First-principles data

[r2SCAN] SrMg5S6 (space group C2/m, no. 12): heat of formation = -1.75 eV per atom
[MACE-MPA-0 (machine-learned potential)] Be4Sn4P4BiSb3 (space group P1, no. 1): heat of formation = -0.07 eV per atom
[PBEsol] YScTa2Ir4SbP3 (space group Pm, no. 6): heat of formation = -0.74 eV per atom
[PBEsol] Ba2NbN3 (space group C2/c): heat of formation = -1.13 eV per atom
[r²SCAN+SOC] Hf4Zr4Mo3WIr4 (space group P-43m): heat of formation = -0.56 eV per atom
[rev-vdW-DF2] NbRu5Al4 (space group P4/mmm, no. 123) (remark: doubtful: it includes the strain energy of another functional's geometry): heat of formation = -0.56 eV per atom
[MACE-MPA-0 (machine-learned potential)] CaNi4Si6 (space group I-42m, no. 121): heat of formation = -0.40 eV per atom
[HSE06] VRu8 (space group I4/mmm) (remark: doubtful: it includes the strain energy of another functional's geometry): heat of formation = 0.07 eV per atom
[LDA] BiTe2Br4 (space group P-1) (remark: doubtful: it includes the strain energy of another functional's geometry): heat of formation = -0.65 eV per atom
[TM] La4AgPdNi6As8 (space group I-42m) (remark: doubtful: it includes the strain energy of another functional's geometry): heat of formation = -0.89 eV per atom
[LDA] InGaSTe (space group R3m), sheet, 1 layer (remark: doubtful: it includes the strain energy of another functional's geometry): heat of formation = -0.40 eV per atom
[MS1] Ta4GaSe4S4 (space group F-43m, no. 216): heat of formation = -0.87 eV per atom
[PBEsol+D3(BJ)] CaMg3O12 (space group C2) (remark: doubtful: it includes the strain energy of another functional's geometry): heat of formation = -1.40 eV per atom
[PBEsol] BaBi2Al2O7 (space group R32): heat of formation = -2.26 eV per atom
[TM] RuRh2Pt (space group P4mm) (remark: doubtful: it includes the strain energy of another functional's geometry): heat of formation = 0.00 eV per atom
[HSE06] Y5Sc3C2N2S4 (space group Cm, no. 8): heat of formation = -1.76 eV per atom
[MACE-MPA-0 (machine-learned potential)] Cr2SbTe6 (space group P-31m, no. 162) (remark: not the ground state): heat of formation = -0.18 eV per atom
[PET-MAD-S 1.6 (machine-learned potential)] YTaN2 (space group P63/mmc): heat of formation = -1.67 eV per atom
[vdW-DF-cx] ZrIrAs (space group Imm2, no. 44) (remark: doubtful: it includes the strain energy of another functional's geometry): heat of formation = -0.84 eV per atom
[LDA] NbSn2Se3S3 (space group Cm, no. 8) (remark: doubtful: it includes the strain energy of another functional's geometry): heat of formation = -0.57 eV per atom
[r²SCAN+D4] BiAlO3 (space group Pcca, no. 54): heat of formation = -2.32 eV per atom
[PET-OMat-S (machine-learned potential)] TaMoS4 (space group Pmma, no. 51), two-dimensional crystal, 1-layer slab (remark: doubtful: it includes the strain energy of another functional's geometry): heat of formation = -0.97 eV per atom
[PBEsol] HfIrAl2 (space group Cmcm): heat of formation = -0.75 eV per atom
[vdW-DF-C09] CaAg3Ga3 (space group P21/m, no. 11) (remark: doubtful: it includes the strain energy of another functional's geometry): heat of formation = -0.25 eV per atom
[r2SCAN] HfNbVMoO6 (space group R3, no. 146) (remark: doubtful: the run may have ended in a false, metastable or unconverged electronic or spin state): heat of formation = -2.55 eV per atom
[vdW-DF3-opt1] Bi4Te4SeS (space group P2/m, no. 10) (remark: doubtful: it includes the strain energy of another functional's geometry): heat of formation = -0.31 eV per atom
[optPBE-vdW] Nb3Hf3GeSi2 (space group P-62m) (remark: doubtful: it includes the strain energy of another functional's geometry): heat of formation = -0.45 eV per atom
[LDA] CsK2NaAu2As2 (space group Pm) (remark: doubtful: it includes the strain energy of another functional's geometry): heat of formation = -0.45 eV per atom
[HSE06] SrLa2 (space group P-3m1, no. 164) (remark: doubtful: it includes the strain energy of another functional's geometry): heat of formation = 0.08 eV per atom
[vdW-DF2] NbWTe4 (space group Cm) (remark: doubtful: it includes the strain energy of another functional's geometry): heat of formation = 0.05 eV per atom
[PBEsol] RbIO2F2 (space group Pca21, no. 29): heat of formation = -1.57 eV per atom; vs measured: formation enthalpy -875.3 kJ/mol (298 K, solution calorimetry)
[r2SCAN] Ta4AuC2As (space group P-6m2, no. 187): heat of formation = -0.59 eV per atom